Calculated properties

PtNi₃Pb₂Si₂ (platinum nickel lead silicide) (#6) | GGA-PBE | average DOS within approximately ±0.2 eV of the Fermi level 0.377 states/eV per atom
praseodymium sesquioxide (#164), ε_[1-100] = +3%, uniaxial | GGA-PBEsol | average DOS within approximately ±0.2 eV of the Fermi level 2.184 states/eV per atom | spin polarisation in the vicinity of the Fermi level 100 % | highest spin magnetic moment among all atomic sites 1.861 μ_B | total energy per atom referenced to zero strain 4.108 meV/atom | uniaxial tensile stress (negative in compression) 3.226 GPa
TiMoAl6 (C2/m) | MS2 | average DOS within approximately ±0.2 eV of the Fermi level 0.204 states/eV per atom
C11b niobium disilicide (#139) | SCAN | average DOS within approximately ±0.2 eV of the Fermi level 0.288 states/eV per atom | average Fermi velocity 7.337 10⁵ m/s
Si₅C₃Ge₂ (#119), ε_[001] = +3.6%, uniaxial | GGA-PBEsol | average DOS within approximately ±0.2 eV of the Fermi level 0.247 states/eV per atom | uniaxial tensile stress (negative in compression) 6.182 GPa
AlBSb₂ (#12) | DFT-LDA | average DOS within approximately ±0.2 eV of the Fermi level 0.276 states/eV per atom
Ta₃CN₂ (#38), ε_[100] = +2.4%, uniaxial | GGA-PBEsol (remark: doubtful: the average over energy may be far from the value at the Fermi level itself, and can even change the other way) | average DOS within approximately ±0.2 eV of the Fermi level 0.227 states/eV per atom
WVS4 (R3m), on the lattice of WMoS4 | GGA-PBE | average DOS within approximately ±0.2 eV of the Fermi level 0.260 states/eV per atom | spin polarisation in the vicinity of the Fermi level -44.62 % | highest spin magnetic moment among all atomic sites 0.964 μ_B
Sr2HfRuO6 (P4/mmm), -1.5% biaxial strain in the (110) plane | GGA-PBE | average DOS within approximately ±0.2 eV of the Fermi level 0.262 states/eV per atom | spin polarisation in the vicinity of the Fermi level -44.78 % | highest spin magnetic moment among all atomic sites 1.359 μ_B | total energy per atom referenced to zero strain 8.074 meV/atom | ⟨σ∥⟩ (tension positive) -6.328 GPa
PtPdTe4 (C2/m), +1.6% biaxial strain in the (001) plane | GGA-PBE | average DOS within approximately ±0.2 eV of the Fermi level 0.458 states/eV per atom
PdNiSi (P-62m) | DFT-LDA | average DOS within approximately ±0.2 eV of the Fermi level 0.238 states/eV per atom
PtIrSi₂ (platinum iridium silicide) (#31) | TPSS | average DOS within approximately ±0.2 eV of the Fermi level 0.130 states/eV per atom
Mo2TiS3Se3, sheet | GGA-PBE | average DOS within approximately ±0.2 eV of the Fermi level 0.433 states/eV per atom
Sc₂MnFeO₆ (scandium manganese iron oxide) (#146) | GGA-PBE | average DOS within approximately ±0.2 eV of the Fermi level 0.375 states/eV per atom | spin polarisation in the vicinity of the Fermi level -100 % | highest spin magnetic moment among all atomic sites 3.466 μ_B
Co (Fm-3m) | LDA (VWN) | average DOS within approximately ±0.2 eV of the Fermi level 1.208 states/eV per atom | average Fermi velocity 3.604 10⁵ m/s | spin polarisation in the vicinity of the Fermi level -73.87 % | highest spin magnetic moment among all atomic sites 1.665 μ_B; vs measured: Co (cubic close-packed (fcc), nanocrystalline, Fm-3m): ordered moment = 1.8 μB (film, 21.6 nm, for Co, 300 K, SQUID magnetometry)
CuBiO₂ (copper bismuth oxide) (#99), 8 GPa | GGA-PBE | average DOS within approximately ±0.2 eV of the Fermi level 0.165 states/eV per atom | average Fermi velocity 5.545 10⁵ m/s